First-principles data

SnSi7 (Amm2), neutral vacant tin site, 32-atom supercell, Sn-rich conditions; AM05 (remark: doubtful: it includes the strain energy of another functional's geometry); formation energy 2.31 eV
TaRuO4 (Pmmm); LDA; density of states within about 0.4 eV of the Fermi level 0.587 states/eV per atom
Ga2ScN3 (P63mc), neutral fluorine interstitial, 48-atom cell, μ_i = μ_i(pure element); SevenNet-0 (machine-learned potential); formation energy -1.97 eV
PtNiSi2(100) (Pmn21), d_slab = 5.2 Å; LDA (remark: doubtful: it includes the strain energy of another functional's geometry); surface energy 1.92 J/m²
SnSi5C6 (P3m1), nitrogen at the carbon position (site 1 of 6), 16.7% N doping; GGA-PBEsol; theoretical widest gap near the Fermi level 0.608 eV; theoretical gap between filled and empty levels 0.000 eV
In2PBi (R3m); GGA-PBE; formation energy -0.03 eV per atom
HfZrC2 (P4/mmm); GGA-PBE; density of states within about 0.2 eV of the Fermi level 0.141 states/eV per atom
MnZnPd2(110) (Pmmm), d_slab = 6.7 Å; GGA-PBE; net magnetic moment 1.12 μB per atom
ZrPtSi2(100) (Pmn21), d_slab = 8.1 Å; GGA-PBEsol; density of states within about 0.2 eV of the Fermi level 0.367 states/eV per atom
rhombohedral Bi2Se3 (R-3m), sheet, 3 layers; GGA-PBEsol; theoretical band gap 0.34 eV [measured: Bi2Se3 (tetradymite-type layered, R-3m): optical gap 0.63 eV (few layers, film, 3 layers, optical absorption)]
Ca2SnGe (Amm2); PET-OMat-S (machine-learned potential); formation energy -0.64 eV per atom
SnGeTe2(11-20) (C2/m), d_slab = 6.5 Å; GGA-PBEsol (remark: doubtful: the cells may differ in a second way, such as a distortion that only some of them made, so their differences needn't come from the stated change); work function 4.52 eV
HfZrCN(11-20) (R3m), d_slab = 9.7 Å; GGA-PBEsol; surface energy 3.39 J/m²
Zr2GeSiO8 (I-4), vanadium at the zirconium position (site 2 of 2), sublattice concentration 1/4; optB86b-vdW+U; net spin moment of the cell 1 μB; largest spin moment on one atom 1.026 μB
In4N3As (Cm); GGA-PBEsol; mean distance from In to its 2 nearest neighbours 2.199 Å
tetragonal yttrium oxide chloride(100), d_slab = 9.8 Å; GGA-PBE; ionization potential 5.96 eV
Mg3ZnO4(010) (C2/m), d_slab = 4.5 Å; GGA-PBE (remark: doubtful: it includes the strain energy of another functional's geometry); surface energy 2.09 J/m²
Nb3SnS8, freestanding sheet; GGA-PBEsol; lattice constant a 7.035 Å; mean distance to the nearest neighbour 2.473 Å; height between the outermost atoms 2.909 Å; mean distance from S to its 3 nearest neighbours 2.497 Å
TiNbSi4 (Amm2); r2SCAN+rVV10; density of states within about 0.4 eV of the Fermi level 0.372 states/eV per atom
Bi3SbSeTe5 (Cm); PET-OMAD-S (machine-learned potential) (remark: without LO-TO splitting); highest zone-center phonon frequency 155 cm⁻¹
ZrCd2(110) (I4/mmm), d_slab = 8.8 Å; GGA-PBEsol; mean distance to the nearest neighbour 2.994 Å; distance between the film's outermost nuclei 6.651 Å; shortest distance between two atoms 2.973 Å
TiWAlC (P-3m1), zinc at the aluminum position, 12.5% Zn doping; LDA; lattice constant a 2.979 Å; lattice constant c 13.46 Å; mean distance from the doped site to its 12 nearest neighbours 2.879 Å; change in volume per atom -0.210 %
Fe2Co2Ni3Pt (I4mm); EAM (force field); shear modulus (Hill average) 56.10 GPa; Young's modulus (Hill average) 151.8 GPa; highest zone-centre vibration of the computed cell 304.9 cm⁻¹
SbBr3 (C2/m), sheet, 1 layer; PBEsol+D3(BJ); theoretical smallest direct gap 2.597 eV
β-trigermanium tetranitride(0001) (P63/m), d_slab = 6.2 Å; PET-MAD-S 1.6+D3(BJ) (machine-learned potential); surface energy 2.37 J/m²
Na2Mn3O7 (P-1); LDA+U; theoretical widest gap near the Fermi level 1.623 eV; theoretical gap between filled and empty levels 1.623 eV
CdHgZnTe3 (Imm2); LDA; theoretical smallest direct gap 0.146 eV
GaAl2As3 (I-4m2); GGA-PBEsol; formation energy -0.39 eV per atom
ScInN2(11-20) (R-3m), d_slab = 6.5 Å; MACE-MPA-0+D3(BJ) (machine-learned potential); surface energy 2.15 J/m²
SnHfGe2(11-20) (R3m), d_slab = 8.7 Å; r²SCAN (remark: doubtful: it includes the strain energy of another functional's geometry); surface energy 0.01 J/m²
CsNaCl2 (R-3m), (11-20) surface, 11.1 Å film; HSE06@PBE; electron affinity 1.22 eV
Pd2Ni5 (C2/m); PET-OMat-S (machine-learned potential); shear modulus (Hill average) 68.53 GPa; Young's modulus (Hill average) 183.2 GPa